First-principles data

Compound & Space group & Case & Theory & Remark & Result & experiment \\
\hline
CuInSe2 & P-4m2 & at 2 GPa & PBEsol0 & - & calculated smallest direct gap 0.785 eV & CuInSe2 (chalcopyrite, I-42d) at ambient pressure: band gap 1.0 eV (direct) \\
delafossite CuYO2 & R-3m & - & r2SCAN & - & volume 15.3 Å³ per atom & - \\
In3GaSe3S & P3m1 & - & r2SCAN+D4 & - & hole mass (harmonic mean over directions) 0.254 m_e & - \\
AlAsIn$_2$Sb$_2$ & F222, No. 22 & +3% equibiaxial strain in (001) & LDA & - & density of states within about 0.2 eV of the Fermi level 0.416 states/eV per atom & - \\
C & R$\bar{3}$, No. 148 & - & revPBE & - & calculated smallest direct gap 4.639 eV & C (diamond, Fd-3m): smallest direct gap 7.02 eV (single crystal, 295 K, reflectance) \\
C$_2$N$_5$Ti$_6$V & R3m, No. 160 & - & PET-OMat-S (machine-learned potential) & - & shear modulus (Hill average) 164.6 GPa; Young's modulus (Hill average) 409.0 GPa; elastic constant C11 476.6 GPa; elastic constant C12 153.5 GPa; elastic constant C13 164.9 GPa; elastic constant C33 461.8 GPa & - \\
alpha-Zr & P6$_3$/mmc, No. 194 & - & MACE-MPA-0 (machine-learned potential) & - & energy relative to the bcc structure -91.86 meV/atom & - \\
SSb$_2$SeTe & - & 2D form & GLLB-SC & - & calculated band gap 1.70 eV & - \\
MgCdZn2O4 & R3m & +0.75% biaxial strain in the (0001) plane & PBE & - & strain normal to the (0001) plane -0.552 % & - \\
In$_4$S$_3$Se$_3$ & R32, No. 155 & -2.4% equibiaxial strain in (10$\bar{1}$0) & r2SCANh & doubtful: the step to a band edge, which was taken from another method's bands, may not hold here & calculated smallest direct gap 0.596 eV & - \\
Pt & Fm-3m & - & PBE & - & bulk modulus 246 GPa & bulk modulus 277 GPa (isothermal) \\
N$_8$Si$_3$Zr$_3$ & Pm, No. 6 & - & PBEsol & - & calculated band gap 1.89 eV & - \\
TiSnS4 & - & sheet, -3% biaxial strain in its plane & PBE & - & density of states within about 0.2 eV of the Fermi level 0.146 states/eV per atom; energy relative to the unstrained cell 18.50 meV/atom; mean in-plane stress, positive in tension -2.803 N/m & - \\
Mo$_4$Se$_3$Te$_5$ & P3m1, No. 156 & - & PBE & - & hole mass (harmonic mean over directions) 1.917 m_e & - \\
rock-salt NaBr & Fm-3m & -3.6% biaxial strain in the (001) plane & PBEsol & - & static dielectric constant 6.3 & unstrained NaBr (Fm-3m): static permittivity 6 (single crystal, 293 K, at 1 MHz) \\
cubic perovskite HfO$_3$Pb & - & Pmmm initial structure & PBEsol & - & calculated band gap 2.30 eV & HfO3Pb (perovskite, Pbam): band gap 3.4 eV (optical measurement) \\
intermetallic AlGaBi$_2$ & P4/mmm, No. 123 & - & PET-OMAD-S (machine-learned potential) & - & formation energy 0.16 eV per atom & - \\
barium titanium tin oxide Ba$_2$TiSnO$_6$ & Pmm2, No. 25 & -0.5% equibiaxial strain in (010) & PBEsol & - & lattice constant a 4.034 Å; lattice constant b 8.094 Å; lattice constant c 4.082 Å; density 6.693 g/cm³; mean distance to the nearest neighbour 2.132 Å; shortest distance from Sn to its first shell of neighbours 2.017 Å & - \\
indium aluminum arsenide In$_2$AlAs$_3$ & P3m1, No. 156 & -1% strain applied along the [1$\bar{1}$00] axis & PBEsol & - & energy relative to the unstrained cell 0.747 meV/atom; uniaxial stress, positive in tension -0.818 GPa & - \\
hafnium zirconium sulfide HfZrS$_4$ & - & 2D form & HSE06 & - & calculated smallest direct gap 1.910 eV & - \\
wurtzite OZn & - & -0.5% strain applied along the [11$\bar{2}$0] axis & Tersoff (force field) & - & volume 11.8 Å³ per atom & unstrained OZn (P63mc): volume 11.80 Å³/atom (diffraction) \\
yttrium indium nitride Y$_3$In$_5$N$_8$ & Cmm2, No. 35 & +2.4% equibiaxial strain in (001) & GLLB-SC & doubtful & hole mass (harmonic mean over directions) 0.568 m_e & - \\
hafnium titanium molybdenum carbide HfTiMo$_2$C$_4$ & C2/m, No. 12 & -2% strain applied along the [010] axis & r2SCAN & - & density of states within about 0.2 eV of the Fermi level 0.273 states/eV per atom; energy relative to the unstrained cell 6.991 meV/atom; uniaxial stress, positive in tension -10.71 GPa & - \\
NiCu2Al & Cmmm & - & PBE & - & formation energy -0.17 eV per atom & - \\